Calculated properties

| compound | symmetry | case | functional | remark | result | lab value |
|---|---|---|---|---|---|---|
| C6N4 | P-43m | - | HSE06+D3 | doubtful: two programs disagree under rVV10 | relative energy vs. the P21/c polymorph -371.4 meV/atom | - |
| cubic AsF6LiRb2 | Fm-3m | - | DFT-HSE06 | - | formation enthalpy -2.6 eV atom⁻¹ | - |
| rhombohedral Al4Cu2Ti | R-3m | on the lattice of TiPt2Al4 | TM | - | density of states within about 0.2 eV of the Fermi energy 0.377 states/eV per atom | - |
| monoclinic Ga2NiS4 | C2/m | -4.5% biaxial strain in the (001) plane, other dimensions held | rev-vdW-DF2 | - | computed band gap 0.0 eV | unstrained Ga2NiS4 (trigonal layered, P-3m1): optical gap 1.5 eV (single crystal, reflectance with Kramers-Kronig analysis) |
| Mn3Co4Pd | P-4m2 | - | MVS | - | density of states within about 0.2 eV of the Fermi energy 1.373 states/eV per atom; spin polarisation near the Fermi level -1.04 %; highest spin moment of any atom 4.070 Bohr magnetons | - |
| tetragonal Al2GeS | I-42d | - | MACE-MPA-0 (machine-learned potential) | - | minimum optical phonon frequency ω_min at the Γ point (imaginary modes negative) 89.27 cm^-1 | - |
| tetragonal Cd2Mg3Te5 | I-4m2 | - | DFT-r2SCAN | - | hole effective mass (harmonic mean over directions) 0.368 m_0 | - |
| tetragonal Ir2NpSi2 | P4/nmm | +0.75% uniaxial strain along [001] | DFT-PBEsol | not the ground state; without LO-TO splitting | ω_max(Γ) 455 cm^-1 | - |
| trigonal In3Pt2 | P-3m1 | - | DFT-PBEsol | - | density of states within about 0.2 eV of the Fermi energy 0.246 states/eV per atom | - |
| rhombohedral Cl6KLiPb2 | R3 | - | DFT-PBEsol | - | conduction-band effective mass 0.87 m_0 | - |
| Cd3HgZn4Se8 | R3m | - | Stillinger-Weber (force field) | - | minimum optical phonon frequency ω_min at the Γ point (imaginary modes negative) 22.38 cm^-1 | - |
| orthorhombic Co3Fe3Ni5Pd | Pmm2 | - | SOGGA | - | magnetic moment 1.4 μB/atom | - |
| tetragonal Ag2CoO2Se2Sr2 | I4/mmm | - | DFT-PBEsol | - | second-order elastic constant C13 60.22 GPa; second-order elastic constant C33 76.93 GPa; second-order elastic constant C44 37.12 GPa; highest spin moment of any atom 1.979 Bohr magnetons; Hill-averaged Poisson ratio 0.312; v_L (polycrystal) 4.222 km s⁻¹ | ordered moment 3.7 μB (for Co, 5 K, powder neutron diffraction) |
| hexagonal Li6SrZn4 | P-6m2 | on the lattice of SrMg6Zn4 | MACE-MPA-0 (machine-learned potential) | - | B_0 15 GPa | - |
| orthorhombic Au3Zr | Pmmn | -3% biaxial strain in the (010) plane | MACE-MPA-0 (machine-learned potential) | - | energy difference ΔE with respect to the unstrained lattice 14.68 meV/atom; mean in-plane stress (negative in compression) -3.689 GPa | - |
| monoclinic Au2HgS3SeSi | Cm | - | DFT-r2SCAN | - | formation enthalpy -0.3 eV atom⁻¹ | - |